CuAl5Se8 (space group F-43m), on the lattice of CuCr5Se8 by M06-SX → theoretical minimum direct band gap 2.172 eV
ordered LaP₀.₂Sb₀.₈ (space group I4/mmm, tetragonal) by r²SCAN → ΔHf -1.56 eV atom⁻¹
Rh₆SbTa (space group P4/mmm, tetragonal) by GGA-PBEsol → volume 14.6 Å3/atom
Sn₂Ta (space group Fddd, orthorhombic) by r²SCAN → lattice parameter along the a axis 5.683 Å, b 9.812 Å, unit-cell parameter c 19.27 Å, density 10.34 g/cm^3, mean NN distance 2.884 Å [experiment: a = 5.628, b = 9.801, c = 19.177 Å (diffraction, on the paper's own axes)]